Computed values

Calculations on carbon substituting for nitrogen (C_{N}) (site 4 of 4) in HfZr2N3 (P-3m1, trigonal) (1 out of 18) with SevenNet-l3i5 (machine-learned potential) yield a ΔE_sub of 1.88 eV.
Experimentally, TiCl4 (P21/c) has a volume of 29.62 Å³/atom (150 K, diffraction). Calculations on TiCl4 (C2/c) with PBE+D3(BJ) yield a V/N of 24.6 Å^3/atom.
Calculations on the (010) surface of In2Ga2AlAs5 (Cm) (6.1 Å film) with DFT (LDA) yield a nearest-neighbor distance averaged over all atoms of 2.467 angstrom, a distance between the top and bottom atomic planes of the slab of 4.744 angstrom and a shortest interatomic contact of 2.414 angstrom.
Calculations on a (0 1 0)-oriented Al3NPAs surface (Imm2, orthorhombic) (3.7 Å thick) with DFT (r2SCAN) yield a surface energy σ of 0.73 J/m^2.